Simulation summary

We ran PBEsol on PbAl<sub>2</sub>HfO<sub>6</sub> (P4/mmm) and found that its calculated direct gap E<sub>g</sub>,dir is 3.025 eV.
When β-tridymite SiO<sub>2</sub> (P6<sub>3</sub>/mmc) (+2.4% (0001) biaxial strain, out-of-plane dimension fixed) is calculated with PBE0@PBE, the calculated direct gap E<sub>g</sub>,dir is 7.721 eV. As measured, unstrained SiO2 (P42/mnm) has an optical gap of 8.75 eV (single crystal, 290 K, optical absorption threshold).
We ran r2SCAN on BaCaTi<sub>2</sub>O<sub>6</sub> (P4/mmm) (external pressure of 4 GPa) and found that its calculated direct gap E<sub>g</sub>,dir is 2.522 eV.
We ran PBEsol on MoSeTe (P-3m1) (biaxial ε<sub>∥</sub> = -2.4%, (0001) plane) and found that its calculated direct gap E<sub>g</sub>,dir is 1.145 eV.